Simulation summary

CaAgAuSiTe$_3$Se (space group P1) by HSE06 hybrid DFT -> ρ 5.638 g/cm3, average nearest-neighbor distance 2.522 angstrom, a 6.607 angstrom, lattice parameter b 6.949 angstrom, cell parameter along the c axis 7.059 angstrom, mean radius of the first coordination shell around the calcium site 2.877 angstrom
WSe2 (space group P21/m) by r2SCAN+D3(BJ) -> ρ 8.768 g/cm3, average nearest-neighbor distance 2.539 angstrom, a 5.917 angstrom, lattice parameter b 3.299 angstrom, cell parameter along the c axis 6.636 angstrom, angle between the a and c axes of the conventional cell 91.88 deg [measured: WSe2 (2H, P63/mmc): density 9.4 g/cm³]
lutetium oxyselenide (space group P-3m1) by DFT (PBEsol) -> ρ 9.640 g/cm3, average nearest-neighbor distance 2.349 angstrom, a 3.716 angstrom, cell parameter along the c axis 6.639 angstrom, average nearest-neighbor distance at the 4-coordinate Lu site 2.218 angstrom [measured: a = 3.741 Å (single crystal, 100 K, single-crystal X-ray diffraction)]
IrNi$_2$Cu$_2$ (space group Imm2) by r2SCAN meta-GGA -> ρ 12.26 g/cm3, average nearest-neighbor distance 2.478 angstrom, a 2.595 angstrom, lattice parameter b 3.594 angstrom, cell parameter along the c axis 12.69 angstrom, average nearest-neighbor distance at the 12-coordinate Ir site 2.579 angstrom
CsTlIn$_2$ICl$_3$ (space group Pm) by DFT (PBEsol) -> ρ 4.590 g/cm3, average nearest-neighbor distance 2.977 angstrom, lattice parameter b 4.522 angstrom, cell parameter along the c axis 8.739 angstrom, angle between the a and c axes of the conventional cell 107.9 deg, average nearest-neighbor distance at the 6-coordinate Cs site 3.500 angstrom
Ni7Ag (space group Fm-3m) by r2SCAN meta-GGA -> ρ 9.468 g/cm3, average nearest-neighbor distance 2.524 angstrom, a 7.139 angstrom, average nearest-neighbor distance at the 12-coordinate Ni site 2.524 angstrom
Ni$_2$CuAl$_3$ (space group P3m1) by r2SCAN meta-GGA -> ρ 5.675 g/cm3, average nearest-neighbor distance 2.454 angstrom, a 2.715 angstrom, cell parameter along the c axis 12.00 angstrom, average nearest-neighbor distance at the 12-coordinate Cu site 2.632 angstrom
WSn$_3$S$_3$Se$_5$ (space group Pm) by rev-vdW-DF2 -> ρ 5.799 g/cm3, average nearest-neighbor distance 2.579 angstrom, a 5.986 angstrom, lattice parameter b 3.689 angstrom, cell parameter along the c axis 13.38 angstrom, angle between the a and c axes of the conventional cell 92.14 deg
magnesium aluminum oxide spinel (space group Fd-3m), -1% (110) biaxial strain by HSE06 hybrid DFT -> ρ 3.634 g/cm3, average nearest-neighbor distance 1.907 angstrom, shortest bond length from Al to its first coordination sphere 1.902 angstrom, longest Al bond length in the first coordination shell 1.914 angstrom, strain perpendicular to the (110) plane 0.635 % [measured: unstrained MgAl2O4 (spinel, Fd-3m): density 3.58 g/cm³ (transparent ceramic)]
Nb$_2$NiAl$_3$ (space group R-3m) by r2SCAN meta-GGA -> ρ 6.079 g/cm3, average nearest-neighbor distance 2.591 angstrom, a 5.112 angstrom, cell parameter along the c axis 11.78 angstrom, average nearest-neighbor distance at the 16-coordinate Nb site 2.972 angstrom
Au$_3$InSn$_2$ (space group P6/mmm) by DFT (PBEsol) -> ρ 11.12 g/cm3, average nearest-neighbor distance 2.905 angstrom, a 5.746 angstrom, cell parameter along the c axis 4.926 angstrom, average nearest-neighbor distance at the 10-coordinate Au site 2.912 angstrom
CoRh4Ni2Cu (space group P4mm) by DFT (PBEsol) -> ρ 11.11 g/cm3, average nearest-neighbor distance 2.550 angstrom, a 2.616 angstrom, cell parameter along the c axis 14.23 angstrom, average nearest-neighbor distance at the 12-coordinate Rh site 2.583 angstrom